DFT results

rhombohedral magnesium silicon nitride (R-3m, rhombohedral); HSE06@PBE; computed band gap: 5.7 eV; vs experimental value: MgSiN2 (wurtzite-type superstructure, orthorhombic, Pna21): band gap = 5.6 eV (powder, X-ray absorption and emission spectroscopy)
hexagonal zinc monoselenide (P6_3/mmc, hexagonal); PBE+D3(BJ); computed band gap: 0.0 eV; vs experimental value: ZnSe (F-43m): band gap = 2.67 eV (300 K, direct)
InBN2 (P-4m2), -0.5% biaxial strain in the (001) plane; GGA-PBEsol; computed band gap: 0.8 eV
Hg2STe (P-4m2); GGA-PBE; computed band gap: 0.0 eV